| Compound | Space group | Case | Theory | E_form [eV atom⁻¹] | observed |
|---|---|---|---|---|---|
| Cu2Cd0.083Zn0.917GeSe4 | I-42m, #121 | randomly mixed alloy | r2SCAN meta-GGA | -0.43 | - |
| roquesite (CuInS2) | - | - | r2SCAN meta-GGA | -0.64 | formation enthalpy -222 kJ/mol (give or take 0.034, from 902 to 1,110 K, by Knudsen-cell mass spectrometry) |